DFT results

The (110) face of cubic CoVSi [No. 216] (9.6 Å film) was studied in GGA-PBEsol, where its work function equals 4.5 eV.
Within GGA-PBE, the (10-10) surface of BaCu [P63/mmc] (3.9 Å film) is found to have a surface energy σ of 0.6 J/m2.
Ti3Nb3Al2C4 [P-3m1] was studied in SevenNet-l3i5 (machine-learned potential), where its second-order elastic constant C44 equals 78.61 GPa and its isotropic Poisson ratio (VRH) equals 0.288.
Within GGA-PBEsol, the (001) face of cubic Al12W [No. 204] (3.8 Å film) is found to have a mean NN distance of 2.671 Å, a distance between the top and bottom atomic planes of the slab of 2.716 Å and a smallest interatomic separation of 2.661 Å.
The neutral S_Hg defect (site 1 of 6) in trigonal Hg6STe5 [No. 156] (36-atom cell, from the pure elements) was studied in GGA-PBEsol, where its E_f equals 2.0 eV.
A 2D sheet of monoclinic ordered Hf0.5Zr0.5S2 [No. 10] (1 layer) was studied in HSEsol, where its calculated lowest direct band-gap energy E_dir equals 1.866 eV.
HfNi4As2 [P42/mnm] was studied in GGA-PBE, where its unit cell dimension a equals 7.065 Å, its lattice constant c equals 3.760 Å, its calculated density equals 9.964 g/cm^3, its mean NN distance equals 2.415 Å and its smallest interatomic separation equals 2.346 Å.
cubic BaTiO3 [Pm-3m] was studied in GGA-PBEsol, where its mean atomic volume equals 13 Å³ per atom. When BaTiO3 (Pm-3m) is measured, the volume is 13.14 Å³/atom (298 K, diffraction).
Mn substituting for Ni (site 4 of 4) in Fe3Pt3Pd2Ni4 [Pmm2] (25% Mn) was studied in WC, where its D(E) averaged from about 0.4 eV below to about 0.4 eV above E_F equals 0.975 states/eV per atom, its degree of spin polarisation around E_F equals -43.43 %, its net spin magnetisation per cell equals 16.39 Bohr magnetons and its highest spin magnetic moment among all atomic sites equals 3.489 Bohr magnetons.
trigonal In2AlGa3N6 [No. 157] was studied in HSE06@PBE, where its calculated lowest direct band-gap energy E_dir equals 2.395 eV.
tetragonal TiLaO3 [No. 140] was studied in GGA-PBEsol, where its mean atomic volume equals 12 Å³ per atom. Experiment gives TiLaO3 (Pm-3m) a volume of 12.05 Å³/atom (diffraction).
Within SCAN, the (001) face of NaCl-type YbS (11.3 Å film) (remark: 4f levels left out) is found to have an electron affinity χ of 2.9 eV.